Calculations on SnPO3Cl3 (#2) with r2SCAN meta-GGA yield a B0 of 6 GPa.
With r2SCAN meta-GGA, we obtain for the Ta-Mn-In compound Ta8Mn7In5 (#123) a net magnetic moment μ of 0.00 μB per atom.
Calculations on the (10-11) surface plane of thallium tungsten oxide (Tl2WO6) (#150) with r2SCAN meta-GGA (remark: may be polar) yield a specific surface energy of 0.85 J/m^2.
Calculations on the (331) surface plane of nickel palladium hydride (Ni2Pd6H) (#225) with r2SCAN meta-GGA yield a specific surface energy of 1.58 J/m^2.
With r2SCAN meta-GGA, we obtain for SrCu4O3 (Cm) a crystallographic density Dx of 5.86 g/cm3, a decomposition energy (negative if stable) of 54 meV atom⁻¹ and an E_coh of 4.35 eV atom⁻¹.
With r2SCAN meta-GGA, we obtain for NbSc2MgO5N (#1) a V/N of 11.5 Å³ per atom.
With r2SCAN+rVV10, we obtain for manganese zinc antimonide (Mn2Zn3Sb4) (#8) an E_f of -0.08 eV atom⁻¹.
Calculations on mcbirneyite (copper(II) orthovanadate) with r2SCAN+U yield a crystallographic density Dx of 4.50 g/cm3 and a decomposition energy (negative if stable) of 6 meV atom⁻¹. When it is measured, the density is 4.5 g/cm³ (mcbirneyite, calculated from X-ray cell).
Calculations on lithium perrhenate (#186) with r2SCAN meta-GGA yield a net magnetic moment μ of 0.00 μB per atom.
Calculations on nickel ruthenium chloride (NiRuCl6) (#5) with r2SCAN+U+rVV10 yield a modulus of rigidity (G) of 12 GPa and a Young's modulus of 31 GPa.
Calculations on Zr2AgLiN2S2 (#6) with r2SCAN meta-GGA yield a V/N of 16.5 Å³ per atom.
With r2SCAN meta-GGA, we obtain for barium nickel arsenide (Ba2NiAs2) (#55) an E_f of -0.96 eV atom⁻¹.
With r2SCAN meta-GGA, we obtain for iron cobalt germanide (Fe3CoGe4) (#146) a largest site-resolved magnetic moment of 2.11 Bohr magnetons, a magnetization of 0.00 T, a magnitude of the spin polarisation P at the Fermi energy of 0.00 % and an energy change from FM to the most stable non-FM ordering of -6 meV per magnetic atom.
Calculations on the (110) surface plane of Na-Zn-In-Bi compound NaZnIn3Bi4 (#215) with r2SCAN+rVV10 yield a specific surface energy of 0.43 J/m^2.
With r2SCAN+U, we obtain for Th2Mo2O7 (Fd-3m) a B0 of 199 GPa.
With r2SCAN meta-GGA, we obtain for the (12-3) surface plane of vanadium molybdenum germanide (V8MoGe) (#10) a work function φ of 3.66 eV.
Calculations on MgNi5As4 (P-1) with r2SCAN+rVV10 yield a net magnetic moment μ of 0.00 μB per atom.
Calculations on Ni2Au2Se5 (Pm) with r2SCAN+rVV10 yield an E_f of -0.11 eV atom⁻¹.
Calculations on SrLa2MnO6 (P21/m) with HSE06 hybrid DFT yield a calculated smallest direct gap of 2.64 eV and a crystallographic density Dx of 6.35 g/cm3.
With r2SCAN+rVV10, we obtain for PtOF2 (#14) a crystallographic density Dx of 9.05 g/cm3, a decomposition energy (negative if stable) of 5 meV atom⁻¹ and an E_coh of 3.84 eV atom⁻¹.
With r2SCAN meta-GGA, we obtain for the (101) surface plane of nickel palladium phosphide (NiPd5P) (#123) a specific surface energy of 1.54 J/m^2.
Calculations on Cu4BeO5 (I-4m2) with r2SCAN+U yield a net magnetic moment μ of 0.00 μB per atom.
With r2SCAN+rVV10, we obtain for hexagonal GaTe (P63/mmc) (no spin) a V/N of 30.4 Å³ per atom. Experiment gives GaTe (C2/m) a volume of 29.94 Å³/atom (diffraction).
Calculations on cobalt gold selenide (CoAuSe2) (#166) with r2SCAN+rVV10 yield a crystallographic density Dx of 8.86 g/cm3, an E_coh of 3.80 eV atom⁻¹ and a total density of states (TDOS) at EF of 0.068 per eV per atom.